{"compound": "YInCl4", "space_group": "P2/c", "method": "r²SCAN+rVV10", "volume [Å³ per atom]": 30.1}
{"compound": "USc₂RhC₄", "space_group": "Immm, orthorhombic", "method": "DFT (r2SCAN)", "volume [Å³ per atom]": 12.4}
{"compound": "YMn₆Ge₆", "space_group": "P6/mmm, hexagonal", "method": "DFT (r2SCAN)", "largest atomic moment [μB]": 2.46, "magnetisation [T]": 0.00, "size of the spin polarisation at Fermi level [%]": 0.0, "lead of parallel spins over the best other order [meV per magnetic atom]": -18, "expt.": "ordered moment = 1.98 μB (for Mn, 2 K, neutron diffraction)"}
{"compound": "CsMnF4", "space_group": "P4/mbm", "method": "r²SCAN+rVV10", "remark": "the magnetic order is undecided", "largest atomic moment [μB]": 3.25, "magnetisation [T]": 0.47, "lead of parallel spins over the best other order [meV per magnetic atom]": 0.0, "expt.": "CsMnF4 (P4/n): ordered moment = 4 μB (for Mn, 2.2 K, neutron powder diffraction)"}
{"compound": "NaBaAlF6", "space_group": "F-43m", "method": "hybrid DFT (HSE06)", "calculated least direct gap [eV]": 9.64}
{"compound": "RbInSiSe₄", "space_group": "I4̄, tetragonal", "method": "DFT (r2SCAN)", "volume [Å³ per atom]": 31.6}
{"compound": "Ra₂ZnWO₆", "space_group": "P6₃mc, hexagonal", "method": "DFT (r2SCAN)", "energy of formation [eV per atom]": -2.60}
{"compound": "Lu2Hf6O15", "space_group": "P1", "method": "r²SCANh", "calculated band gap [eV]": 5.95}
{"compound": "Cs2LiInF6", "space_group": "Fm-3m", "method": "r²SCAN, of the electrons alone, at long wavelengths", "refractive index": 1.536, "birefringence": 0.000}
{"compound": "ScAl₃C₂O₂", "space_group": "P3m1, trigonal", "method": "DFT (r2SCAN)", "volume [Å³ per atom]": 11.5}
{"compound": "LiIn2AlCl6", "space_group": "P-3m1", "method": "hybrid DFT (HSE06)", "calculated least direct gap [eV]": 4.59}
{"compound": "Li2Yb3MgSn3", "space_group": "P-6m2", "method": "DFT (r2SCAN)", "volume [Å³ per atom]": 24.2}
{"compound": "AlOCl", "space_group": "I4/m", "method": "DFT (r2SCAN)", "density [g/cm³]": 2.77, "energy above competing phases [meV/atom]": 83, "cohesive energy [eV/atom]": 5.12, "expt.": "AlOCl (Pmmn): density = 2.6 g/cm³ (powder, X-ray density, X-ray diffraction)"}
{"compound": "CaCd₄O₅", "space_group": "I4/m, tetragonal", "method": "DFT (r2SCAN)", "energy of formation [eV per atom]": -1.66}
{"compound": "TcMnIr2", "space_group": "Pmma", "method": "DFT (PBEsol)", "largest atomic moment [μB]": 2.21, "magnetisation [T]": 0.00, "size of the spin polarisation at Fermi level [%]": 0.0, "lead of parallel spins over the best other order [meV per magnetic atom]": -163}
{"compound": "TaMoN", "space_group": "P4/nmm, tetragonal", "method": "r²SCAN+rVV10", "energy of formation [eV per atom]": -0.94}
{"compound": "CaNi₃O₆", "space_group": "C2/m, monoclinic", "method": "r²SCAN+U", "largest atomic moment [μB]": 1.65, "magnetisation [T]": 0.00, "lead of parallel spins over the best other order [meV per magnetic atom]": -5}
{"compound": "cubic Ca₂Sn", "system": "temperature: 300, doping: 20", "method": "r²SCAN's bands with HSE06's correction to the gap (with spin-orbit coupling)", "calculated band gap with spin-orbit coupling, negative for an overlap [eV]": 0.95}
{"compound": "CsAcSiS4", "space_group": "P212121", "method": "HSEsol", "calculated band gap [eV]": 4.01}
{"compound": "scheelite-type ScVO₄", "method": "DFT (r2SCAN)", "calculated band gap [eV]": 2.77, "expt.": "ScVO4 (I41/amd): optical gap = 3.49 eV (77 K, lowest band of the luminescence excitation spectrum)"}
{"compound": "RbNaPtAs₂", "space_group": "Pbcm, orthorhombic", "method": "PBE0", "band gap by PBE0 [eV]": 2.29}
{"compound": "ZnMnO₂", "space_group": "Pmn2₁, orthorhombic", "method": "r²SCAN+U", "volume [Å³ per atom]": 12.6}
{"compound": "VMnCo₂", "space_group": "Fm3̄m, cubic", "method": "DFT (PBE)", "energy of formation [eV per atom]": -0.10}
{"compound": "LaSbOSe₂", "space_group": "P4̄2m, tetragonal", "method": "DFT (r2SCAN)", "volume [Å³ per atom]": 25.0}
{"compound": "RbCuF₄", "space_group": "P4/mmm, tetragonal", "method": "DFT (r2SCAN)", "density [g/cm³]": 4.19, "energy above competing phases [meV/atom]": -18, "cohesive energy [eV/atom]": 3.55}
{"compound": "RbOCN", "space_group": "Cm, monoclinic", "method": "DD-r²SCANH with spin-orbit coupling", "excess of the least direct gap over the band gap by DD-r2SCANH [eV]": 0.09}
{"compound": "Na₃Mn₂O₅", "space_group": "P1̄, triclinic", "method": "r²SCAN+U", "largest atomic moment [μB]": 3.29, "magnetisation [T]": 0.00, "lead of parallel spins over the best other order [meV per magnetic atom]": -6}
{"compound": "RhSbTe", "space_group": "Pca21", "method": "DFT (r2SCAN)", "energy of formation [eV per atom]": -0.56}
{"compound": "RbK₂Cd₃Sb₃", "space_group": "P6̄m2, hexagonal", "method": "HSEsol", "net moment [μB per atom]": 0.00}
{"compound": "BaFe₂(PO₄)₂", "space_group": "P1̄, triclinic", "method": "DFT (r2SCAN)", "energy of formation [eV per atom]": -2.41}
{"compound": "Ta₁₆PdSe₂", "space_group": "I4/mmm, tetragonal", "system": "nonmagnetic calculation", "method": "r²SCAN+rVV10", "calculated band gap [eV]": 0.00}
{"compound": "U3TaN4", "space_group": "I4/mmm", "method": "DFT (r2SCAN)", "net moment [μB per atom]": 0.56}